- Cd1 O2 Sn1 in #11: HSE06@PBE theoretical E$_g$^dir 1.599 eV
- β-LiGaO$_2$: r²SCAN0 theoretical E$_g$^dir 6.138 eV; vs experiment: band gap 5.6 eV (powder, optical band gap)